r²SCAN50 predicts that a V(Bi)^{0} center (6-fold site) in graţianite (Bi2MnS4) (28 atoms per supercell) (remark: not the ground state; doubtful) has a calculated largest gap near EF of 1.567 eV.

HISS gives a Co(Be) center in orthorhombic beryllium silicon nitride (Pna21, #33) (1-in-8 replacement) a calculated largest gap near EF of 5.555 eV, a calculated HOMO-LUMO gap of 5.555 eV, a total spin magnetic moment of the cell of 3 Bohr magnetons and a maximum local spin moment of 2.491 Bohr magnetons.

DD-RSH-CAM gives Pb substituting for Al (site 6 of 6) in Al6P3As2Sb (Pm) (1 in 12) (remark: doubtful: a missing or small moment may come from starting with too little spin, or none) a calculated largest gap near EF of 0.249 eV, a calculated HOMO-LUMO gap of 0.000 eV, a total spin magnetic moment of the cell of 0.000 Bohr magnetons and a maximum local spin moment of 0.000 Bohr magnetons.

HSE gives a Sr(Gd) center in GdRbTe4 (P4/nbm, #125) (1-in-4 replacement) a calculated largest gap near EF of 0.288 eV and a calculated HOMO-LUMO gap of 0.000 eV.

Measurements on undoped MoBi2O6 (Pca21) find a band gap of 2.8 eV. r²SCAN predicts that vanadium on the Mo site in MoBi2O6 (P42/mnm, #136) (1-in-4 replacement) has a calculated largest gap near EF of 0.771 eV and a calculated HOMO-LUMO gap of 0.000 eV.

HSE gives Sb substituting for Mg in MgMoN2 (P63/mmc) (1 in 8) a calculated largest gap near EF of 0.660 eV and a calculated HOMO-LUMO gap of 0.000 eV.

HSE predicts that an Ag(Au) center in Sn4AuRb3 (Pmmn, #59) (1-in-4 replacement) has a calculated largest gap near EF of 0.919 eV and a calculated HOMO-LUMO gap of 0.919 eV.

HSE predicts that a Te(Sn)^{0} center (site 3 of 3) in Sn3CdPb3Te7 (P1, #1) (28 atoms per supercell) has a calculated largest gap near EF of 0.583 eV and a calculated HOMO-LUMO gap of 0.583 eV.

sX-LDA predicts that a Sb(O) center in sinoite (disilicon dinitride oxide) (8.33% Sb doping) has a calculated largest gap near EF of 2.678 eV, a calculated HOMO-LUMO gap of 1.637 eV, a total spin magnetic moment of the cell of 1 Bohr magnetons and a maximum local spin moment of 0.619 Bohr magnetons.

DD-PBE0 gives CrRbCl3 (C2/c, #15) (remark: not the ground state) a calculated largest gap near EF of 4.815 eV, a calculated HOMO-LUMO gap of 4.815 eV and a maximum local spin moment of 3.613 Bohr magnetons.

DFT-LDA gives a V(Cl)^{0} center (site 3 of 6) in MnAgLi2Cl6 (P1, #1) (30 atoms per supercell) a calculated largest gap near EF of 0.678 eV and a calculated HOMO-LUMO gap of 0.000 eV.

DD-RSH-CAM predicts that an In(Sn) center in SnH2F2 (P21, #4) (1-in-6 replacement) (remark: doubtful) has a calculated largest gap near EF of 3.397 eV.

HSE gives a Pb(Na) center (site 2 of 2) in TiCdNa2O4 (I-4, #82) (25% Pb doping) a calculated largest gap near EF of 2.633 eV, a calculated HOMO-LUMO gap of 0.334 eV, a total spin magnetic moment of the cell of 1 Bohr magnetons and a maximum local spin moment of 0.220 Bohr magnetons.

DD-RSH-CAM gives Na2CdBr4 (Cmmm) a calculated largest gap near EF of 6.128 eV and a calculated HOMO-LUMO gap of 6.128 eV.

HSE gives a sheet of SrGe2As2 a calculated largest gap near EF of 1.232 eV and a calculated HOMO-LUMO gap of 1.232 eV.

HSE gives a neutral Sb-on-Ga antisite in GaAl2P2Sb (Imm2) (30-atom cell) a calculated largest gap near EF of 0.681 eV and a calculated HOMO-LUMO gap of 0.681 eV.

HSE predicts that Al5InSc2N8 (Pm, #6) has a calculated largest gap near EF of 4.111 eV and a calculated HOMO-LUMO gap of 4.111 eV.

HSE gives an As(Se) center (site 4 of 5) in Ge7SSe5Te (Cm, #8) (1-in-15 replacement) a calculated largest gap near EF of 0.392 eV and a calculated HOMO-LUMO gap of 0.000 eV.

HSE predicts that Bi substituting for W in WAlO4 (C2/m) (1 in 8) has a calculated largest gap near EF of 1.068 eV and a calculated HOMO-LUMO gap of 0.000 eV.

Experimentally, CuCrO2 (R-3m) has an ordered moment of 2.8 μB (single crystal, for Cr, 5 K, neutron diffraction). Experimentally, CuCrO2 (R-3m) has a band gap of 3.2 eV. M06-2X gives cuprous chromite (CuCrO2) (C2/m, #12) a calculated largest gap near EF of 6.635 eV, a calculated HOMO-LUMO gap of 6.635 eV and a maximum local spin moment of 2.921 Bohr magnetons.

HSE predicts that a V(As)^{0} center (site 1 of 5) in Al3Ga2As5 (Cm, #8) (30 atoms per supercell) (remark: doubtful: the run may have ended in a false, metastable or unconverged electronic or spin state) has a calculated largest gap near EF of 1.065 eV, a calculated HOMO-LUMO gap of 0.000 eV, a total spin magnetic moment of the cell of 0.000 Bohr magnetons and a maximum local spin moment of 0.000 Bohr magnetons.

HSE06+D3(BJ) predicts that an I(Br) center (site 1 of 2) in SbBrCl3 (P1, #1) (1-in-6 replacement) (remark: doubtful) has a calculated largest gap near EF of 1.974 eV.

As measured, ZnTe (P63mc) has a band gap of 2.3 eV (nanostructure, micro-photoluminescence of single nanowires at room temperature). CAM-B3LYP predicts that a Fe(Zn) center in wurtzite zinc telluride (12.5% Fe doping) has a calculated largest gap near EF of 4.477 eV, a calculated HOMO-LUMO gap of 4.477 eV, a total spin magnetic moment of the cell of 4 Bohr magnetons and a maximum local spin moment of 3.528 Bohr magnetons.

HSE predicts that AlCu2BS4 (I-4, #82) has a calculated largest gap near EF of 3.028 eV and a calculated HOMO-LUMO gap of 3.028 eV.